crystal  space group  case  theory  remark  result  experimental value
Nb2VSi6  C222  -  DFT (r2SCAN)  -  DOS within ~0.2 eV of EF 0.404 states/eV per atom  -
Co2Pd  P-3m1  biaxial ε∥ = -3%, (0001) plane  MACE-MPA-0 (machine-learned potential)  without LO-TO splitting  ω_max(Γ) 260 cm⁻¹  -
TaWCN  R3m  -  DFT (r2SCAN)  -  ΔEf -0.4 eV/atom  -
ZnInAlO4  Imma  ε = -4.5% along [010], all other strain components zero  DFT (r2SCAN)  -  uniaxial tensile stress (negative in compression) -14.50 GPa  -
Co2P (dicobalt phosphide)  Fm-3m  -  PET-OMat-S (machine-learned potential)  -  bulk elastic modulus 220 GPa  -
La2SSe2  P-6m2  -0.5% biaxial strain in the (10-10) plane  DFT (r2SCAN)  -  strain energy Es 0.365 meV/atom; mean in-plane stress σ∥ (positive = tensile) -0.317 GPa  -
Cd2AgBiO4  Pmc2_1  -  DFT (PBEsol)  -  effective mass of electrons 0.69 m₀  -
Al12As9SbP2  Pm  -  DFT (PBE)  -  reciprocal of the direction-averaged inverse hole effective mass 0.258 m₀  -
CrB-type strontium monosilicide  Cmcm  -  PET-MAD-S 1.6 (machine-learned potential)  -  ΔEf -0.6 eV/atom  formation enthalpy = -103.4 kJ/mol (powder, 298 K, Knudsen effusion mass spectrometry and weight loss)
Mg7La  P4/mmm  -  DFT (r2SCAN)  without LO-TO splitting  ω_max(Γ) 248 cm⁻¹  -
TaWMo2Se8  P-6m2  biaxial ε∥ = -1.6%, (0001) plane  GFN1-xTB (tight binding)  -  calculated E_gap 0.0 eV  -
Sc4Mn7Al  P-3m1  ε_[11-20] = -1%, uniaxial  DFT (PBEsol)  -  DOS within ~0.4 eV of EF 1.110 states/eV per atom; strain energy Es 0.652 meV/atom; uniaxial tensile stress (negative in compression) -1.514 GPa  -
BaCaTi2O6  P4/mmm  -  PET-OMat-S+D3(BJ) (machine-learned potential)  -  average volume per atom 12 Å3/atom  -
PbHgSeTe  R3m  at 1 GPa  DFT (LDA)  -  average volume per atom 27 Å3/atom  -
Pt2NCl  P-4m2  -  DFT (PBE)  -  average volume per atom 16 Å3/atom  -
SnMoS4  P2/m  -  r2SCAN+rVV10  -  average volume per atom 21 Å3/atom  -
GeSi5N8  I-4  biaxial ε∥ = +3%, (100) plane  PET-OMat-S (machine-learned potential)  -  average volume per atom 10 Å3/atom  -
Cs2Mg2SbBi  P4mm  -  HSE06@PBE  -  calculated Eg (direct) 1.306 eV  -
SrSc2TiO6  Imm2  -  rigid-ion Morse (force field)  -  Voigt–Reuss–Hill shear modulus 60.72 GPa; isotropic Young's modulus in the Voigt–Reuss–Hill (VRH) scheme 158.6 GPa; Poisson's ratio (Hill) 0.306; vL (polycrystal) 7.145 km/s; transverse wave speed cT in a polycrystalline solid 3.775 km/s; ΘD (elastic) 541.0 K  -
Si3As3N  P63/m  -  DFT (LDA)  doubtful: the gap is so narrow that the bands may be crossed or inverted  calculated E_gap 0.1 eV  -
Sc2Ge2Te5  P-3m1  -  hybrid DFT (HSE06)  -  calculated E_gap 1.1 eV  -
Li2PbZrSe4  Pmm2  -  DFT (PBE)  -  average volume per atom 25 Å3/atom  -
fluorite-type titanium dihydride  -  -  DFT (PBEsol)  -  DOS within ~0.2 eV of EF 0.562 states/eV per atom; avg. Fermi velocity vF 1.948 10⁵ m/s  -
La5Pb3Br  P6_3/mcm  -  PET-OMat-S (machine-learned potential)  -  Voigt–Reuss–Hill shear modulus 25.49 GPa; isotropic Young's modulus in the Voigt–Reuss–Hill (VRH) scheme 64.74 GPa; second-order elastic constant C11 96.55 GPa; second-order elastic constant C12 35.22 GPa; second-order elastic constant C13 30.69 GPa; second-order elastic constant C33 54.22 GPa  -
Bi2Te3  -  sheet, +1.5% biaxial strain in its plane  DFT (PBE)  without LO-TO splitting  ω_max(Γ) 137 cm⁻¹  -
HfSiC2  P3m1  -  DFT (PBE)  -  average volume per atom 13 Å3/atom  -
HfZr3O8  P-4m2  ε_[110] = -1%, uniaxial  PET-MAD-S 1.6+D3(BJ) (machine-learned potential)  -  average volume per atom 11 Å3/atom  -
Al2B4N3P3  Cm  -  PBE+D3(BJ)  -  shortest center-to-vertex distance in the P coordination polyhedron 1.767 angstrom; maximum first-shell bond length around phosphorus 1.873 angstrom  -
Ga5P3As2  R3m  -  DFT (PBEsol)  -  calculated Eg (direct) 1.086 eV  GaP0.6As0.4 (alloy, F-43m): smallest direct gap = 2.16 eV (polycrystal, 1e+17 carriers per cm³, 300 K, electroreflectance)
GaBP2  P3m1  -  PET-MAD-S 1.6 (machine-learned potential)  -  lowest zone-centre optic mode frequency (negative when imaginary) 134.4 cm⁻¹  -
orthorhombic nickel monosilicide  Pnma  -  PBE+SOC  -  DOS within ~0.4 eV of EF 0.267 states/eV per atom  -
InGaN2  P3m1  -  PW91  -  effective mass of electrons 0.06 m₀  -